- WPd$_{9}$Au$_{2}$ (#139): r2SCAN atomic volume 15.4 A^3/atom
- MgSnN$_{2}$ (#166): PBEsol atomic volume 11.2 A^3/atom
- CoAg$_{4}$Cu$_{5}$ (#156): SOGGA atomic volume 13.4 A^3/atom
- Ca$_{2}$LuAu$_{7}$P$_{3}$ (#119): r2SCAN atomic volume 19.8 A^3/atom
- Ga$_{5}$NPAs$_{3}$ (#1), P1 order with 40% unlike pairs: GFN1-xTB (tight binding) atomic volume 21.0 A^3/atom
- R-phase NiTi (#147): MACE-MPA-0 (machine-learned potential) atomic volume 13.6 A^3/atom [experiment: volume 13.66 Å³/atom (diffraction)]
- La$_{3}$Pd$_{4}$Cu$_{4}$ (#71), +1% uniaxial strain along [100]: PBEsol atomic volume 18.9 A^3/atom
- TaGe (#225): HSE06 atomic volume 17.7 A^3/atom
- HfSiSe (#129): PET-OMat-S (machine-learned potential) atomic volume 18.4 A^3/atom [experiment: volume 18.27 Å³/atom (diffraction)]
- WMoP2Sb2 (Cm), -1.2% biaxial strain in the (001) plane: r2SCAN atomic volume 17.7 A^3/atom
- Fe4Co3Ni (Pmmm): GAM atomic volume 11.8 A^3/atom
- Li3Bi (P63/mmc): PET-MAD-S 1.6 (machine-learned potential) atomic volume 20.9 A^3/atom
- Ag$_{7}$Cu (#139): vdW-DF3-opt2 atomic volume 16.5 A^3/atom
- Na2CO3 (P63/mmc): r2SCAN atomic volume 12.0 A^3/atom [experiment: Na2CO3 (C2/m): volume 11.56 Å³/atom (295 K, diffraction)]
- Hf$_{2}$Ge (#140): SevenNet-l3i5 (machine-learned potential) atomic volume 19.4 A^3/atom
- Co$_{3}$Ni$_{2}$Cu$_{2}$ (#160), at 3 GPa: EAM (force field) atomic volume 11.1 A^3/atom